| formula | symmetry | system | functional | remark | energy of formation [eV per atom] | measured |
|---|---|---|---|---|---|---|
| zinc-blende NbN | - | - | RPBE | - | -0.78 | NbN (hexagonal): formation enthalpy -56.8 kcal/mol, or -1.23 eV/atom |
| trigonal ordered Cd0.25Hg0.75S | P3m1 | - | WC | doubtful: it includes the strain energy of another functional's geometry | -0.28 | - |
| tetragonal AgCuSn | I4/mmm | - | PBE | doubtful: it includes the strain energy of another functional's geometry | 0.06 | - |
| GeBi4Te7 | P-3m1 | - | r2SCAN | doubtful: it includes the strain energy of another functional's geometry | -0.21 | formation enthalpy -231.7 kJ/mol (powder, 298 K, EMF of concentration cells) |
| monoclinic NbSnS4 | C2/m | - | rev-vdW-DF2 | - | -0.79 | - |
| CeCuSn | P63mc | - | r2SCAN | doubtful: it includes the strain energy of another functional's geometry | -0.52 | - |
| monoclinic ordered Mg0.5Zn0.5O | Cm | - | SevenNet-l3i5+D3(BJ) (machine-learned potential) | - | -2.08 | - |
| NdPd2As2 | I4/mmm | - | PBE | - | -0.86 | - |
| trigonal GeZn5O6 | P3m1 | - | LDA | doubtful: it includes the strain energy of another functional's geometry | -1.65 | - |
| monoclinic Ba3Pb3P4S16 | C2/m | - | PBEsol | - | -0.83 | - |
| monoclinic Ba4Mg3NiF16 | Cm | - | PBE+U | - | -3.85 | - |
| rhombohedral Hg2PBr | R3m | - | PBE+D3(BJ) | - | -0.11 | - |
| orthorhombic MoWO5 | Amm2 | - | revPBE | doubtful: it includes the strain energy of another functional's geometry | -1.83 | - |
| hexagonal TaMo2CrN4 | P-6m2 | - | r2SCAN | doubtful: it includes the strain energy of another functional's geometry | -0.65 | - |
| hexagonal ordered Hf0.5Zr0.5N | P-6m2 | - | PET-OMat-S (machine-learned potential) | - | -1.77 | - |
| orthorhombic ordered Ta0.25Nb0.75P | Pmm2 | - | PBE | - | -1.01 | - |
| monoclinic TiMoN | C2 | - | r2SCAN | doubtful: it includes the strain energy of another functional's geometry | -0.93 | - |
| Ti7C2N5 | C2/m | C2/m order with 52% unlike pairs | PBEsol | - | -1.65 | - |
| trigonal NiSiN2 | P3m1 | - | LDA | doubtful: it includes the strain energy of another functional's geometry | -0.64 | - |
| B2 TiAl | - | - | PET-OMat-S (machine-learned potential) | - | -0.27 | TiAl (P4/mmm): formation enthalpy -73 kJ/mol (from fcc Al and alpha-Ti) |
| Janus SnSSe | - | - | PET-OMat-S+D3(BJ) (machine-learned potential) | - | -0.45 | - |
| GePbCSn | R3m | - | LDA | - | 0.85 | - |
| tetragonal Ba3TiO5 | I4/mcm | - | PBE | - | -2.90 | - |
| tetragonal ZrSe2 | P4_2/nmc | - | PBE+D3(BJ) | - | -1.10 | - |
| cubic CdGa2S4 | Fd-3m | - | PBEsol | - | -0.61 | - |
| rhombohedral Cd2Zn3S3Se2 | R3m | - | LDA | - | -0.72 | - |
| hexagonal Hg2AsF | P-6m2 | - | PBE | - | -0.50 | - |
| NiCuAl2 | P4mm | - | revTPSS | doubtful: it includes the strain energy of another functional's geometry | -0.31 | - |
| trigonal Ga6N5P | P3m1 | - | PBEsol | - | -0.44 | - |
| tetragonal CaPdCoAs2 | P-4m2 | - | optB88-vdW | doubtful: it includes the strain energy of another functional's geometry | -0.55 | - |
| cubic IrCoNiAl | F-43m | - | WC | - | -0.28 | - |
| trigonal Sn4GeSiO8 | P3m1 | - | RPBE | doubtful: it includes the strain energy of another functional's geometry | -1.22 | - |